orthorhombic Ba3SiI2 (Fddd), (010) slab, d_slab = 3.5 Å by HISS (remark: doubtful: it includes the strain energy of another functional's geometry) → specific surface energy 0.32 J/m^2
monoclinic CoPd2PtNi8B4 (Cm) by HSE06 (remark: doubtful: it includes the strain energy of another functional's geometry) → mixing energy relative to PdPtNi4B2 and CoPdNi4B2 in the Amm2 structure -21.36 meV per atom
GeO2 (Pnma) by r²SCAN (remark: doubtful: it relaxed to a cell whose proportions differ from the given one's by over 8%) → calculated energy gap 3.61 eV; vs experimental value: GeO2 (rutile, P42/mnm): band gap 4.68 eV (10 K, optical absorption)
hexagonal Ti2SnN (P63/mmc), (11-20) slab, d_slab = 4.7 Å by PBEsol → density of states within about 0.2 eV of the Fermi energy 0.813 states/eV per atom
monoclinic Nb2TiVS5O3 (Cm) by PBEsol → formation energy from the elements -1.56 eV/atom
monoclinic Zr3TaSe7Te (Cm), 2D sheet, 1 ML by HSE06+D3(BJ) (remark: doubtful) → E_vac − EF 5.03 eV
TaNbMo4P6 (P-6m2), neutral Mo-on-Ta antisite, 48-atom cell, from the pure elements by HSE06 (remark: doubtful: it includes the strain energy of another functional's geometry) → E_form 0.63 eV
BaMnFeP2, (100) slab, approximately 8 Å thick by vdW-DF2 → density of states within about 0.2 eV of the Fermi energy 0.692 states/eV per atom, spin polarization P close to the Fermi level -49.67 %, maximum spin magnetic moment on a single atom 2.710 Bohr magnetons